Crystal, Space group, System, lab value, Functional, Remark, Result
GaAlPSb, R3m, -, -, PBEsol+D3(BJ), -, density of states within about 0.4 eV of the Fermi level 0.053 states/eV per atom
trigonal Al2 As1 Ga2 N3, P3m1, -, -, GGA-PBE, doubtful, density of states within about 0.4 eV of the Fermi level 0.172 states/eV per atom
trigonal C3 Mo1 Si3 W5, P31m, -, -, SCAN, doubtful: it includes the strain energy of another functional's geometry, formation energy 0.08 eV/atom
matlockite-type BaFI, -, -, volume = 28.74 Å³/atom (diffraction), GGA-PBE, -, volume 30.1 Å³/atom
(001) monoclinic tantalum phosphide TaP₄ surface, C2/c, 8.3 Å slab, -, MACE-MPA-0 (machine-learned potential), -, surface energy 0.97 J/m2
cubic BaZrO₃, Pm3̄m, -, "a = 4.193 Å (cubic perovskite), density = 6.23 g/cm³ (cubic perovskite, theoretical density)", LDA, -, lattice constant a 4.161 Å; density 6.375 g/cm³; mean distance to the nearest neighbour 2.253 Å; mean distance from Zr to its 6 nearest neighbours 2.080 Å
orthorhombic ordered Cd₀.₅Zn₀.₅Se₀.₅S₀.₅, I2₁2₁2₁, -, -, revPBE, doubtful: it includes the strain energy of another functional's geometry, energy of mixing from CdZnS2 and CdZnSe2 in the P-4m2 structure 4.463 meV/atom
monoclinic tungsten molybdenum sulfide W₂MoS₆, Cm, "atomically thin sheet, 2L", -, GGA-PBE, doubtful, ionization potential 5.34 eV